Computed values

SnPt4Sr2GeSi2 in P-4m2, no. 115 by HSE06 hybrid DFT → near-Fermi-level density of states (DOS, window half-width ≈ 0.2 eV) 0.334 states/eV per atom
niccolite (nickel arsenide), under biaxial strain of +0.75% in the (0001) plane by CHGNet 0.3.0 (machine-learned potential) → frequency of the lowest Γ-point optical mode (negative values denote imaginary frequencies) 56.33 cm^-1
SrO2 in Pnma, +1.6% biaxial strain in the (001) plane, other dimensions held by r2SCAN meta-GGA → strong-absorption edge at α = 10 × 10⁴ cm⁻¹ 6.487 eV, power reflection coefficient at 589 nm 6.791 %, refractive index at 589 nm 1.705, k at 589 nm 0.000, refractive index at 193 nm 1.954, k at 193 nm 0.142
Nb4Ti in C2/m, no. 12, uniaxially strained by +0.8% along [100] by PET-OMat-S (machine-learned potential) → cell volume per atom 18.1 A^3/atom
rhombohedral perovskite NiLaO3, uniaxially strained by -1.2% along [1-100] by SevenNet-0 (machine-learned potential) (remark: doubtful: the cells may differ in a second way, such as a distortion that only some of them made, so their differences needn't come from the stated change) → cell volume per atom 11.8 A^3/atom; vs experimental value: unstrained NiLaO3 (R-3c): volume 11.25 Å³/atom (diffraction)
AgMoCl6 in R-3, no. 148, uniaxially strained by -1% along [1-100] by r2SCAN meta-GGA → near-Fermi-level density of states (DOS, window half-width ≈ 0.2 eV) 0.513 states/eV per atom, spin polarization P close to the Fermi level 100 %, max. atomic spin moment ms 0.889 μB, E_strain 0.168 meV per atom, uniaxial tensile stress (negative in compression) -0.267 GPa
RuCoCaGe2 in I-4m2, no. 119, uniaxially strained by +2.4% along [001] by SCAN+rVV10 → near-Fermi-level density of states (DOS, window half-width ≈ 0.2 eV) 0.576 states/eV per atom
Ni2Rh7 in P-31m, no. 162 by GGA-PBEsol → stiffness matrix element C13 153.2 GPa, stiffness matrix element C33 507.7 GPa, stiffness matrix element C44 130.4 GPa, max. atomic spin moment ms 0.097 μB, Poisson's ratio (Voigt–Reuss–Hill average) 0.278, longitudinal wave speed cL in a polycrystal 6.267 km/s
Re2V in Fd-3m, no. 227 by r2SCAN meta-GGA (remark: doubtful) → formation energy per atom 0.11 eV atom⁻¹
Al2CuAgS4 in I-42m, no. 121, at p = 20 GPa by GGA-PBEsol → mh* (harmonic average over directions) 0.528 m_0
CaIrPb2 in Cmcm, +2% biaxial strain in the (001) plane by GGA-PBEsol → near-Fermi-level density of states (DOS, window half-width ≈ 0.2 eV) 0.505 states/eV per atom, E_strain 4.114 meV per atom, average in-plane normal stress (+ tensile, − compressive) 1.402 GPa
Hf2SnTe6 in C2/m by BEEF-vdW → near-Fermi-level density of states (DOS, window half-width ≈ 0.2 eV) 0.379 states/eV per atom
ZnHgCd2SeTe3 in Pmm2, no. 25 by PET-OMat-S (machine-learned potential) → K0 38 GPa
SiO2 (silica) in P6_322, no. 182, -2.4% strain along the [11-20] axis, no transverse cell relaxation by GGA-PBEsol → strong-absorption edge at α = 10 × 10⁴ cm⁻¹ 7.701 eV, power reflection coefficient at 589 nm 4.158 %, refractive index at 589 nm 1.512, k at 589 nm 0.000, refractive index at 193 nm 1.690, k at 193 nm 0.003; vs experimental value: unstrained SiO2 (quartz, P3121): refractive index 1.553 (at 589.3 nm, 293 K)
C14H4S12 in P-1, no. 2 by r2SCAN meta-GGA (remark: doubtful) → mh* (harmonic average over directions) 1.522 m_0
CdAu5Pd6 in P2/m, no. 10 by rev-vdW-DF2 (remark: doubtful: it includes the strain energy of another functional's geometry) → formation energy per atom -0.14 eV atom⁻¹
Mn2LaSi2N in Cmmm, no. 65 by GGA-PBEsol → formation energy per atom -0.70 eV atom⁻¹
rock-salt lead telluride in Fm-3m, no. 225 by GFN1-xTB (tight binding) → K0 96 GPa; vs experimental value: bulk modulus 41.1 GPa (NaCl type, single crystal, 298 K, ultrasonic)
Cs2NbI6 in Fm-3m by PET-OMAD-S (machine-learned potential) → frequency of the lowest Γ-point optical mode (negative values denote imaginary frequencies) 24.88 cm^-1
BiInSe2 in R3m, no. 160, R3m ordering, 40% unlike pairs by GGA-PBEsol → cell volume per atom 28.2 A^3/atom
In3Ni3Pd2 in P-62m, no. 189 by GGA-PBEsol → theoretical band gap Eg 0.00 eV
Zr4FeIr3 in I4/mmm by r2SCAN meta-GGA → frequency of the lowest Γ-point optical mode (negative values denote imaginary frequencies) 58.79 cm^-1
Al4SrBaS8 in C222, no. 21 by TPSSh → theoretical direct band gap 4.821 eV
Li7Rh in Fm-3m, no. 225 by GGA-PBEsol → near-Fermi-level density of states (DOS, window half-width ≈ 0.2 eV) 0.401 states/eV per atom